orthorhombic ordered Al₀.₅Ga₀.₅As (Ima2)
functional: MACE-MPA-0 (machine-learned potential)
E_form: -0.42 eV/atom

ZrGeH3 (Cmcm)
functional: PBE
DOS within ~0.2 eV of EF: 0.147 states/eV per atom

monoclinic GeIn₂O₇Si (Cm), uniaxial strain ∥ [100]: -2%
functional: PBEsol
me*: 0.30 m₀

monoclinic MoNbSi₈Ti₂Zr₄ (Cm), uniaxial strain ∥ [010]: -0.8%
functional: PBE
a: 10.34 Å
b-axis lattice constant: 7.418 Å
c: 8.517 Å
mass per unit volume: 5.572 g cm⁻³
mean NN distance: 2.535 Å
smallest first-neighbour distance of molybdenum: 2.649 Å

hexagonal EuGaRh₂ (P6₃/mmc)
functional: PBE+U
largest local spin magnetic moment μ_spin: 6.720 μ_B

orthorhombic AuTh (Cmcm)
functional: MACE-MPA-0 (machine-learned potential)
remark: without LO-TO splitting
highest-frequency Γ mode without LO–TO splitting: 101 cm⁻¹

rhombohedral MnRu₃ (R3̄m)
functional: PET-OMat-S (machine-learned potential)
remark: not the ground state
E_form: 0.39 eV/atom

β-Co
functional: PET-OMat-S (machine-learned potential)
vL (polycrystal): 5.758 km/s
polycrystalline shear wave velocity: 3.287 km/s
Debye temperature from elastic wave velocities: 491.0 K
observed: Debye temperature = 410 K (cubic); Co (P63/mmc): longitudinal speed of sound = 5.88 km/s (293 K), transverse speed of sound = 3000 m/s

W2S3Te (Imm2), +0.8% biaxial strain in the (010) plane
functional: PBE+D3(BJ)
calculated band-gap energy: 0.39 eV

CdMgSSe (Pmm2)
functional: r2SCAN+rVV10
Debye temperature from elastic wave velocities: 232.7 K

orthorhombic ordered Sn₀.₅Ge₀.₂₅Si₀.₂₅ (Pmm2)
functional: PBE
remark: doubtful
DOS within ~0.2 eV of EF: 0.073 states/eV per atom

rhombohedral CuFe (R3̄m)
functional: PBEsol
E_form: 0.16 eV/atom
observed: CuFe (alloy, Fm-3m): formation enthalpy = 25.99 kJ/mol (DSC heat of decomposition into Fe and Cu)

orthorhombic AlNbO₄ (Imm2), biaxial ε∥ = +3%, (001) plane
functional: PBEsol
strain energy: 10.08 meV/atom
half-trace of the in-plane stress tensor (compression negative): 3.270 GPa

rhombohedral AlInO₃ (R32)
functional: r²SCAN
remark: doubtful
harmonic mean of the directional hole effective masses: 1.749 m₀

orthorhombic NbO₄Zr (P2₁2₁2)
functional: SevenNet-l3i5 (machine-learned potential)
minimum optical phonon frequency ω_min at the Γ point (imaginary modes negative): -134.0 cm⁻¹

monoclinic Cd₂MgSeTe₂ (Cm), uniaxial strain ∥ [010]: +3%
functional: PBEsol
remark: doubtful
ε(0): 10.4

BP, atomically thin sheet
functional: PBEsol
ionisation energy: 5.17 eV

D022 Al₃Ta
functional: PBEsol
remark: without LO-TO splitting
highest-frequency Γ mode without LO–TO splitting: 359 cm⁻¹

PtAu (R-3m)
functional: PBEsol
V/N: 16.1 Å³/atom

hexagonal Ag₁₀KY (P6/mmm), uniaxial strain ∥ [11̄00]: +1.6%
functional: PBEsol
V/N: 20.3 Å³/atom

GeSi4C4Sn (Imm2), -1.5% biaxial strain in the (001) plane
functional: PBE
remark: doubtful: the k-mesh, or the interpolation on it, may be too coarse
DOS within ~0.2 eV of EF: 0.145 states/eV per atom

orthorhombic Co₅Fe₃ (Amm2), biaxial ε∥ = -2.4%, (001) plane
functional: PBEsol
remark: doubtful
DOS within ~0.2 eV of EF: 1.308 states/eV per atom
spin polarization around the Fermi energy: -24.87 %
strain energy: 9.204 meV/atom

rhombohedral InO₄ScZn (R3m)
functional: LDA
V/N: 12.2 Å³/atom

monoclinic AsBi₂Ga₂In (Cm)
functional: PET-OMAD-S (machine-learned potential)
remark: without LO-TO splitting
highest-frequency Γ mode without LO–TO splitting: 230 cm⁻¹

alpha-Cs3Sb2Cl9 (P321)
functional: PBEsol
calculated band-gap energy: 2.15 eV
observed: band gap = 2.96 eV (powder, diffuse reflectance)

monoclinic Mo₃ReS₄Se₄ (Pm), biaxial ε∥ = +1.2%, (001) plane
functional: r2SCAN+D3(BJ)
DOS within ~0.4 eV of EF: 0.249 states/eV per atom
strain energy: 3.092 meV/atom
half-trace of the in-plane stress tensor (compression negative): 2.148 GPa

rhombohedral N₈Sn₃Zr₃ (R3̄m)
functional: PBE
me*: 0.43 m₀

orthorhombic N₅TaTi₂VZr (Imm2)
functional: r²SCAN
magnetic moment: 0.17 Bohr magnetons per atom

cubic CrCsLiO₄ (F4̄3m)
functional: r²SCAN
minimum optical phonon frequency ω_min at the Γ point (imaginary modes negative): -37.65 cm⁻¹

monoclinic Ge₃Ni₃PdSi (Pm)
functional: r²SCAN
DOS within ~0.2 eV of EF: 0.292 states/eV per atom

monoclinic Al₂BrCl₂P (P2/m), under +4.5% shear between [001] and [010]
functional: PBE+D3(BJ)
remark: doubtful: the cell may not be fully relaxed
shearing stress: 0.361 GPa

tetragonal LaPt₂Sn (P4/mmm)
functional: PET-MAD-S 1.6 (machine-learned potential)
V/N: 21.4 Å³/atom